Calculated properties

- Sr3Bi2O (space group Cmcm): r²SCAN+rVV10 density 6.31 g/cm³, energy above competing phases 40 meV/atom, cohesive energy 3.95 eV/atom, states at Fermi level 0.15 per eV per atom
- CeTh7O16 (space group Fmmm): DFT-r2SCAN volume 14.5 Å³ per atom
- Ir31Cu (space group Pm-3m), spin-unpolarized: DFT-r2SCAN density 22.10 g/cm³, cohesive energy 7.01 eV/atom, states at Fermi level 0.749 per eV per atom
- YTe3 (yttrium tritelluride) (space group Cmcm): r²SCAN+rVV10 volume 30.1 Å³ per atom
- CuPo (space group P63mc): r²SCAN+rVV10 volume 26.9 Å³ per atom
- Sr2Nb4O7 (space group I4/mmm): DFT-r2SCAN bulk modulus 176 GPa
- (001)-oriented YPd5As surface (space group P4/mmm), slab: large: BEEF-vdW, on RPBE's structures adsorption energy of H by BEEF-vdW -0.26 eV, adsorption energy of O by BEEF-vdW 1.28 eV, adsorption energy of H less that of O by BEEF-vdW -1.54 eV
- Lu15ScTi7GeO40 (space group P1): r²SCANh volume 13.8 Å³ per atom
- Li4Mg2SiSe2 (space group P-3m1): DFT-HSE06 calculated least direct gap 1.83 eV, calculated band gap with spin-orbit coupling 1.00 eV
- orthorhombic copper germanate, compare: mixture: DFT-PBEsol volume in PBEsol 12.29 Å³ per atom, formation energy in PBEsol -1.208 eV per atom, largest moment on an atom in PBEsol 0.55 μB; vs experiment: volume 11.98 Å³/atom (diffraction)
- Ba8ZrTi7O24 (space group I4mm): DFT-r2SCAN magnetic moment 0.00 μB per atom
- NbW4 (space group I4/m): DFT-r2SCAN volume 16.3 Å³ per atom
- FeAl7(BAs4O16)(AsO4)5 (space group C2): r²SCAN+U shear modulus 27 GPa, Young's modulus 66 GPa
- Al2Te2Se (space group Cc): r²SCAN+rVV10 formation energy -0.68 eV per atom
- (010)-oriented Cs3VSe4 surface (space group Pnma), slab: large: the study of adsorption in HSE06+D4 (starting from r²SCAN+rVV10's structures) adsorption energy of H by HSE06+D4 0.13 eV
- (110)-oriented Bi2MoO6 surface (space group Aea2): DFT-r2SCAN ionization energy 6.30 eV
- Ti3C (space group Immm): DFT-r2SCAN formation energy -0.49 eV per atom
- clinoenstatite (MgSiO3) (space group P21/c): derived from a search for surface states (r²SCAN) (remark: may differ on a face or cut of like energy) share of the crystal's semilocal gap that the face keeps 86 %
- Ta3W (space group Immm), (015) surface: DFT-r2SCAN surface energy 3.05 J/m²
- CuAlF4 (space group P21/c): DFT-r2SCAN density 3.63 g/cm³, energy above competing phases 126 meV/atom, cohesive energy 4.75 eV/atom
- Al3TaW3N8 (space group Cmcm): DFT-r2SCAN volume 9.6 Å³ per atom
- (210)-oriented β-Mn-type Mo3Al2C surface: DFT-r2SCAN work function 4.34 eV
- YCu2ScS4 (space group P21/m), point defect V_S×: DFT-r2SCAN change of the net moment by a vacancy 0.00 μB
- SnB6 (space group P-3m1): DFT-r2SCAN magnetic moment 0.00 μB per atom